Calculated properties

At the HSE06 level, sodium metaborate (NaBO2) (R-3c) shows a net magnetization of 0.00 Bohr magnetons per atom. According to r2SCAN, Na2NiP2O7 (P-1) (element: Na) has an energy above hull after full Na removal of 110 meV per atom. According to r2SCAN, beryllium carbonate (BeCO3) (P3121) has a net magnetization of 0.00 Bohr magnetons per atom. According to r²SCAN+U, TaNi2Li3O6 (Fddd) has a maximal altermagnetic spin-splitting energy of 0.20 eV and a stabilization energy of the best altermagnetic state over the best non-altermagnetic state of 3.0 meV per magnetic atom. At the r²SCAN+rVV10 level, U2Ni5O12 (R-3) shows a crystallographic density Dx of 7.75 g/cm³, a formation energy with respect to competing phases of 50 meV per atom, an E_coh of 5.74 eV per atom and a density of states at the Fermi energy of 0.05 per eV per atom. At the PBE level, V6Ta2Hf (Imma) shows a ΔHf of -0.06 eV per atom. According to HSE06, 2H-NbLiSe2 has a calculated min. direct gap of 1.73 eV. According to G0W0@r²SCAN (with r²SCAN's spin-orbit coupling added), Pb2BaCl6 (P31c) has a calculated direct bandgap Eg,dir (G0W0 with SOC) of 4.73 eV and a calculated direct QP gap minus fundamental QP gap (G_0W_0, SOC included) of 0.03 eV. At the r²SCAN+U level, Mn2MgCl6 (P42/mnm) shows a crystallographic density Dx of 2.83 g/cm³ and a formation energy with respect to competing phases of 21 meV per atom. At the PBE level, GaLuLa2O6 (P21/c) shows a V/N of 13.6 Å^3/atom. According to HSE06+D3, K2TcCl6 (Fm-3m) has a calculated bandgap energy of 3.01 eV. According to PBE, sodium orthostannate (Na4SnO4) (P-1) has a V/N of 15.6 Å^3/atom. As measured, it has a volume of 15.05 Å³/atom (293 K, diffraction). At the r²SCAN+U level, CuNiFe4O8 (C2/m) shows a calculated bandgap energy of 0.85 eV. According to r2SCAN, LaLi3O (Cmcm) has a crystallographic density Dx of 2.55 g/cm³, an E_coh of 3.47 eV per atom and a density of states at the Fermi energy of 0.402 per eV per atom. According to HSE06, MgIn2Po4 (Imma) has a calculated bandgap energy of 0.00 eV. At the r²SCAN+D4 level, MoW2Te6 (P-62m) shows a net magnetization of 0.00 Bohr magnetons per atom. At the r2SCAN level, LiMgAlAs2 (P3m1) shows a ΔHf of -0.69 eV per atom. At the PBE level, Tc7U4Ge6 (Im-3m) shows a V/N of 17.0 Å^3/atom. According to r²SCAN+D4, H4P2O3 (P1) has a ΔHf of -1.00 eV per atom. At the r²SCAN+rVV10 level, Zr2Se5S (P-1) shows a net magnetization of 0.00 Bohr magnetons per atom. According to r²SCAN+U, Li3Fe2O5 (C2/m) has a ΔHf of -1.87 eV per atom. According to PBEsol+DMFT at 600 K with a fixed double counting, Ni12Lu2P7 (P-6) has a percentage of magnetic-ion-derived states at the poorer edge of the DMFT gap Eg, reported as 0 if Eg is zero or set by a wide band of 0.0 %. At the r2SCAN level, K2CdAu2(CN)6 (C2/m) shows a V/N of 20.1 Å^3/atom. According to r2SCAN, LiNbO3-type ReLiO3 has a crystallographic density Dx of 8.02 g/cm³ and an E_coh of 5.39 eV per atom. At the optB86b-vdW level, POI3 (R3m) shows a net magnetization of 0.00 Bohr magnetons per atom. According to r²SCAN+rVV10, FeCu2I4 (I-42m) has a largest local moment of 3.38 μB, a μ_0M_s of 0.00 T and an energy advantage of parallel spin alignment over the best alternative arrangement of -7 meV per magnetic atom. According to r2SCAN, Mo4W2Ti3C9 (R-3m) has a net magnetization of 0.00 Bohr magnetons per atom. At the r2SCAN level, NbK3H6 (P21/c) shows a current spin polarization P (maximized over direction) of 0.0 %, a maximal altermagnetic spin-splitting energy of 0.00 eV, a mean altermagnetic band splitting of 0.000 eV and a stabilization energy of the best altermagnetic state over the best non-altermagnetic state of -1.1 meV per magnetic atom. At the r2SCAN level, aluminum orthovanadate (AlVO4) (Pnnm) shows a net magnetization of 0.00 Bohr magnetons per atom. At the r2SCAN level, CuCs4O4 (P-43m) shows a crystallographic density Dx of 4.69 g/cm³, a formation energy with respect to competing phases of 179 meV per atom and an E_coh of 2.98 eV per atom. At the r2SCAN level, ZrTaOs2Ir2 (P4/mmm) shows a net magnetization of 0.00 Bohr magnetons per atom. At the PBE level, FeCs3Br5 (I4/mcm) shows a crystallographic density Dx of 3.74 g/cm³, a formation energy with respect to competing phases of 4 meV per atom and an E_coh of 2.94 eV per atom.